DFT results

compound; symmetry; system; observed; method; volume [Å³/atom]
Ti2VRh9; P-3m1; -; -; HSE06 hybrid DFT; 13.6
Hf4O; Pm-3m; -; -; HSE06 hybrid DFT; 18.3
TiNbVW; F4̄3m, #216; -; -; AM05; 15.6
CaAl₂Ga₄; I4/mmm, #139; -; -; DFT (PBEsol); 18.5
Zr₆NiGa₂; P6̄2m, #189; -; -; r2SCAN meta-GGA; 19.9
Be2PN3; Cmc21; -; -; MACE-MPA-0 (machine-learned potential); 7.9
Zr3Te4; R-3m; -; -; vdW-DF3-opt1; 27.4
Ca₄YScS₆; C2/m, #12; -; -; MACE-MPA-0 (machine-learned potential); 21.8
RbScMgBr₆; P312, #149; -; -; r2SCAN meta-GGA; 35.3
ScSnO₂; C2/m, #12; -; -; SevenNet-l3i5 (machine-learned potential); 15.3
NiCdGa; Amm2, #38; -; -; PET-OMat-S (machine-learned potential); 17.6
Cu₃Sn; P6₃/mmc, #194; (112̄0)-plane biaxial strain: -1.5%; unstrained Cu3Sn (Cmcm): volume 14.28 Å³/atom (293 K, diffraction); DFT-LDA; 13.4
Sr₂MnO₂Cl₂; I4/mmm, #139; -; -; r2SCAN+rVV10; 18.3
Cd4SnSiO8; F-43m; -; -; optB86b-vdW; 13.1
Pt2B; P63/mmc; -; -; HISS+SOC; 12.5
β-Mg₂Si; -; -; volume 21.22 Å³/atom (diffraction); BEEF-vdW; 21.4
Pb₃Sn₂SeTe₄; I4mm, #107; -; -; r2SCAN meta-GGA; 33.2
AgHg2AlTe4; I-42m; at 1.5 GPa; -; r2SCAN+rVV10; 31.5
In₃GaPSb₃; R3m, #160; at p = 1 GPa; -; DFT (PBEsol); 30.1
WCo3Al2; P4/mmm; +1.5% biaxial strain in the (001) plane; -; DFT (PBEsol); 11.9
Mo2RuNi; P4/mmm; -; -; DFT-LDA; 13.2
Ca₂La₄CoNi₃; Cm, #8; -; -; MACE-MPA-0 (machine-learned potential); 26.5
Ru2Ge3; P-4c2; at 12 GPa; Ru2Ge3 (P-4c2) at ambient pressure: volume 14.76 Å³/atom (diffraction); r2SCAN meta-GGA; 14.4
Ca₄TeSBr₂; P2/m, #10; -; -; DFT-LDA; 26.1
Y₅In; P4/mmm, #123; -; -; SevenNet-0 (machine-learned potential); 30.9
Mg4Bi2O; I4/mmm; -; -; r2SCAN meta-GGA; 20.3
ZrPdIn; P6₃/mmc, #194; -; -; DFT (PBEsol); 18.5
TaRh₂Al; Fm3̄m, #225; -; -; SCAN; 14.6
WC-type NbN; P-6m2; -; volume 10.44 Å³/atom (diffraction); DFT-LDA; 10.7
Rh2In3; P-3m1; at 4 GPa; -; r2SCAN+rVV10; 18.4
2H-CuAlO2; P63/mmc; -1.5% uniaxial strain along [1-100]; unstrained CuAlO2 (P63/mmc): volume 9.99 Å³/atom (diffraction); r2SCAN meta-GGA; 9.8
Ca2Ir2GaSi; P4mm; -; -; DFT-LDA; 19.3